DFT results

When B20 CoSi in P213 (-1.5% uniaxial strain along [111]) is calculated with GFN1-xTB (tight binding) (remark: without LO-TO splitting), the highest-frequency Γ mode without LO–TO splitting is 423 1/cm. In the lab, unstrained CoSi (B20 cubic, P213) shows a highest zone-centre phonon of 423.4 cm⁻¹ (single crystal, 40 K, inelastic neutron scattering). When tetragonal TiTa$_{2}$Mo in P4/mmm is calculated with WC, the volume per atom is 16.8 Å^3/atom.